Calculated properties

| Crystal | Space group | System | Functional | Remark | Result | lab value |
|---|---|---|---|---|---|---|
| CuZn₂GaTe₄ | I-42m | (100) plane strained biaxially by -0.8% | r2SCAN | - | theoretical min. direct gap 1.150 eV | - |
| Rb₂TlInBr₄ | P2/m | - | RS-DDH | - | theoretical min. direct gap 4.545 eV | - |
| K₂TaNbO₆ | Imm2 | (010) plane strained biaxially by +1% | DD-r2SCANH+SOC | - | theoretical min. direct gap 4.314 eV | - |
| SrMgS₂ | P4/mmm | - | HSE06 | - | theoretical min. direct gap 2.572 eV; mh* (harmonic average over directions) 0.458 mₑ | - |
| Mg₂Cd₄TeSSe₄ | C2/m | (001) plane strained biaxially by -1.5% | LC-ωPBE | doubtful | theoretical min. direct gap 4.839 eV | - |
| half-Heusler TiPtGe | F-43m | - | HSE06 | - | theoretical min. direct gap 2.566 eV | - |
| In4BAs4Sb | R3m | - | HSE06 | doubtful | theoretical min. direct gap 0.306 eV | - |
| CsO | Cmce | +2.25% [010] uniaxial strain, lateral dimensions fixed | DD-r2SCANH+SOC | - | theoretical min. direct gap 4.762 eV | - |
| SrO₂ | Cmcm | +2.25% [001] uniaxial strain, lateral dimensions fixed | evGW@r2SCAN | - | theoretical min. direct gap 6.840 eV | - |
| MgZn₂O₃ | I-4m2 | (001) plane strained biaxially by +2% | r2SCAN | - | theoretical min. direct gap 1.928 eV | MgZn2O3 (alloy, P63mc): band gap 3.99 eV (film, optical transmission) |
| CaZn2P2 | P-3m1 | +3% uniaxial strain along [11-20] | rVV10 | - | theoretical min. direct gap 0.754 eV | - |
| Ag2ZnSiS4 | I-4 | -0.8% uniaxial strain along [110] | HISS | - | theoretical min. direct gap 3.607 eV; ΔE vs. the undeformed cell 0.268 meV atom⁻¹; uniaxial stress (tension positive) -0.522 GPa | unstrained Ag2ZnSiS4 (Pc): optical gap 3.28 eV (at an unstated temperature, by diffuse reflectance spectroscopy) |
| scheelite-type ScVO4 | I41/a | -0.75% biaxial strain in the (001) plane | GW (G₀W₀@r2SCAN) | - | theoretical min. direct gap 4.113 eV | unstrained ScVO4 (I41/amd): optical gap 3.49 eV (77 K, lowest band of the luminescence excitation spectrum) |
| Mg4VSbAs6 | Cm | - | revM11 | doubtful | theoretical min. direct gap 5.543 eV | - |
| CaMoS4 | I41/a | - | PBE0@PBE | - | theoretical min. direct gap 2.091 eV | - |
| KSbSe₂ | C2/c | - | HSE06 | - | theoretical min. direct gap 1.999 eV | - |
| ScGaZnO4 | R3m | on the lattice of InGaZnO4 | r2SCAN+D3(BJ) | - | theoretical min. direct gap 2.808 eV | - |
| LiInSi₂O₆ | C222 | - | sX-LDA | - | theoretical min. direct gap 5.268 eV | - |
| RbAu3S2 | P-3m1 | on the lattice of RbAu3Se2 | MS2 | - | theoretical min. direct gap 2.352 eV | - |
| Zn₅SSe₃Te | Imm2 | - | rVV10 | - | theoretical min. direct gap 0.845 eV | - |
| ScAlN₂ | P4/nmm | 1.5 GPa | HSE06 | - | theoretical min. direct gap 1.276 eV | - |
| MgS₂ | Pa-3 | (001) plane strained biaxially by +1% | GW (G₀W₀@r2SCAN) | - | theoretical min. direct gap 4.475 eV | - |
| HgZnSeS | Cc | -2.4% uniaxial deformation along [010] | HSE06 | - | theoretical min. direct gap 1.265 eV; ΔE vs. the undeformed cell 2.938 meV atom⁻¹; uniaxial stress (tension positive) -1.607 GPa | - |
| HfO₂ | Pca2₁ | - | DSH | - | theoretical min. direct gap 7.178 eV | HfO2 (monoclinic, P21/c): smallest direct gap 5.61 eV (powder, 300 K, diffuse reflectance) |